| Formula | Space group | Case | experiment | Theory | Remark | Result |
|---|---|---|---|---|---|---|
| Sb₂SeTe₂ | - | atomically thin sheet, +3% biaxial strain in its plane | - | DFT-PBE | - | energy relative to the unstrained cell 13.77 meV/atom; mean in-plane stress, positive in tension 2.101 N/m |
| LuTaO4 | Cmmm | - | LuTaO4 (P2/c): volume 11.92 Å³/atom (diffraction) | DFT-PBEsol | - | volume 12.8 Å³ per atom |
| LiNaAs₂Se₄ | Cm, #8 | -2% uniaxial strain along [010] | - | PET-OMAD-S (machine-learned potential) | - | volume 22.3 Å³ per atom |
| Mo₂SSe₂Te | P3m1, #156 | at 6 GPa | - | PBE+D3(BJ) | doubtful: the gap is so narrow that the bands may be crossed or inverted | calculated band gap 0.14 eV |
| sodium nitrite (NaNO₂) | Imm2, #44 | -0.8% uniaxial strain along [001] | - | DFT-PBEsol | - | energy relative to the unstrained cell 0.279 meV/atom; uniaxial stress, positive in tension -0.511 GPa |
| Zr₂GeSiO₈ | I4̄, #82 | +2% biaxial strain in the (100) plane | - | HSE06@PBE | - | calculated smallest direct gap 6.062 eV |
| InAl3N4 | P3m1 | -0.5% biaxial strain in the (0001) plane | - | DFT-PBEsol | - | static dielectric constant 9.7 |
| fluorite-type Ga₂Au | - | - | - | DFT (LDA) | - | lowest optical phonon at the zone centre (negative if imaginary) 149.0 cm⁻¹ |